Computed values

At the HSE06 level, Sr$_2$Pt$_3$Sn in #166 (on the lattice of Sr2Rh3Sn) shows a DOS near E$_F$ (about ±0.2 eV) of 0.385 states/eV per atom. According to PET-OMAD-S+D3(BJ) (machine-learned potential), HfZrS2Se2 in P1 has an average volume per atom of 21.4 Å³/atom. At the PET-OMat-S (machine-learned potential) level, cubic MnZrF6 in Fm-3m (-0.5% biaxial strain in the (001) plane) shows an average volume per atom of 17.9 Å³/atom. According to r2SCAN, In$_3$PO$_7$ in #160 has an average volume per atom of 13.9 Å³/atom. At the HSE06 level, NaRbS in P42/mmc shows an average volume per atom of 32.5 Å³/atom. In experiments on NaRbS (P4/nmm), the volume is 27.78 Å³/atom (diffraction). At the r2SCAN level, AuAg in #129 shows a DOS near E$_F$ (about ±0.2 eV) of 0.281 states/eV per atom, a ⟨v$_F$⟩ of 11.88 10⁵ m/s, a Drude ħω_p (rms average over x, y and z) of 8.804 eV, a ħω_p,ab of 9.074 eV, an intraband plasma frequency ω$_p$ (E ∥ c) of 8.239 eV and a direction-averaged ρλ of 8.908 10⁻¹⁶ Ω m². As measured, Au0.5Ag0.5 (alloy, Fm-3m) has a plasma energy of 9.02 eV (film, Drude term of a Drude plus two-critical-point model). At the HSE06 level, Pt3Cu2 in R-3m shows a formation enthalpy of -0.20 eV/atom. At the PBEsol level, CuInSTe in #24 shows an average volume per atom of 24.9 Å³/atom. At the BEEF-vdW level, CsAlSe$_3$ in #9 shows a bulk elastic modulus of 11 GPa. At the r2SCAN level, HfV2Ga4 in I4/mmm shows an average volume per atom of 15.1 Å³/atom. At the r2SCAN+SOC level, TaPtZn2 in P4mm shows a DOS near E$_F$ (about ±0.2 eV) of 0.281 states/eV per atom and a ⟨v$_F$⟩ of 5.879 10⁵ m/s. At the PET-OMat-S (machine-learned potential) level, magnesium metagermanate ilmenite shows a lattice thermal conductivity (κ$_{xx}$ + κ$_{yy}$ + κ$_{zz}$)/3 at 300 K of 11.93 W/m·K, a lattice thermal conductivity perpendicular to the c axis at 300 K of 12.85 W/m·K, a lattice thermal conductivity parallel to c (300 K) of 10.07 W/m·K and an average lattice thermal conductivity of the isotopically pure crystal at 300 K of 12.20 W/m·K. According to HSE06, Ti$_2$RhPtZn$_2$ in #187 has a bulk elastic modulus of 171 GPa. According to r2SCAN+D3(BJ), HfZrPtTe$_6$ in #156 has a formation enthalpy of -0.82 eV/atom. According to DD-r2SCANH, Mg$_5$ZnO$_6$ in #187 (-1% biaxial strain in the (11-20) plane) has a computed smallest direct gap of 6.318 eV. According to HSE06, Ca$_2$Rh$_3$Zn in #166 (remark: without LO-TO splitting) has a top zone-centre optical mode of 254 cm^-1.